Simulation summary

With r²SCAN, we obtain for cubic MgMo2O4 (Fd-3m) (12 GPa) a volume per atom of 10.5 Å³ per atom.
Calculations on tetragonal Ga5Sb2As3 (I-4m2) with r²SCAN yield a volume per atom of 25.1 Å³ per atom.
With GGA-PBEsol, we obtain for rhombohedral Ga2Al3P5 (R3m) (1 GPa) a volume per atom of 20.1 Å³ per atom.
With PET-OMat-S+D3(BJ) (machine-learned potential), we obtain for AuAlS2 (Ibam) a volume per atom of 20.8 Å³ per atom.
Measurements on Ga3PO7 (R3m) find a volume of 10.98 Å³/atom (293 K, diffraction). Calculations on rhombohedral Ga3PO7 (R3m) with r2SCAN+rVV10 yield a volume per atom of 11.0 Å³ per atom.
With GGA-PBEsol, we obtain for orthorhombic CdBe2STe2 (C222) a volume per atom of 20.7 Å³ per atom.
Experimentally, unstrained HgS (F-43m) has a volume of 25.05 Å³/atom (diffraction). Calculations on zinc-blende HgS ([001] axis strained uniaxially by -0.5%) with Stillinger-Weber (force field) yield a volume per atom of 25.1 Å³ per atom.
Calculations on CaO3 (Aea2) with SevenNet-l3i5 (machine-learned potential) (remark: doubtful: it relaxed to a cell whose proportions differ from the given one's by over 8%) yield a volume per atom of 13.0 Å³ per atom.
Calculations on triclinic Ag4Zn2Si2Se3S5 (P1) with PET-OMat-S+D3(BJ) (machine-learned potential) yield a volume per atom of 21.6 Å³ per atom.
With PET-OMAD-S (machine-learned potential), we obtain for rhombohedral SrHfO3 (R-3) ((0001) biaxial strain, ε = -1%) a volume per atom of 14.3 Å³ per atom.
Calculations on tetragonal AgTl2AsTe2 (I-4m2) with r²SCAN yield a volume per atom of 33.7 Å³ per atom.
Experimentally, NbPt3 (P21/m) has a volume of 15.35 Å³/atom (diffraction). Calculations on cubic NbPt3 (Pm-3m) with GGA-PBEsol yield a volume per atom of 15.4 Å³ per atom.
With HSE, we obtain for tetragonal Cu2ScAlSe4 (I-42m) ((001) biaxial strain, ε = +0.5%) a volume per atom of 23.3 Å³ per atom.
Calculations on MgCu2GeTe4 (I-42m) (+4.5% biaxial strain in the (001) plane) with PBEsol+D3(BJ) yield a volume per atom of 27.5 Å³ per atom.
Calculations on orthorhombic WCoPt (Imm2) ([010] axis strained uniaxially by -1%) with LDA yield a volume per atom of 13.2 Å³ per atom.
Calculations on Si5GeSn4 (I-4m2) (at 2 GPa) with GFN1-xTB (tight binding) yield a volume per atom of 25.7 Å³ per atom.
Calculations on tetragonal PdNiGe (P4/nmm) with BEEF-vdW yield a volume per atom of 14.1 Å³ per atom.
Calculations on rhombohedral MgGa5 (R32) with LDA yield a volume per atom of 17.8 Å³ per atom.
Calculations on orthorhombic MgZn3O2S2 (Pmm2) with LDA yield a volume per atom of 12.9 Å³ per atom.
With HSE, we obtain for Mn4ZnSSeTe3 (Cm) (remark: not the ground state) a volume per atom of 28.5 Å³ per atom.
With r²SCAN, we obtain for orthorhombic ZrTa2MoB4 (Pmm2) a volume per atom of 11.5 Å³ per atom.
With MS2, we obtain for tetragonal YPt2Cu (P4/mmm) a volume per atom of 16.4 Å³ per atom.
Calculations on rhombohedral CdIn2GeO6 (R-3) with LDA yield a volume per atom of 11.7 Å³ per atom.
With r²SCAN, we obtain for orthorhombic InAl2GaP4 (Pmm2) a volume per atom of 21.6 Å³ per atom.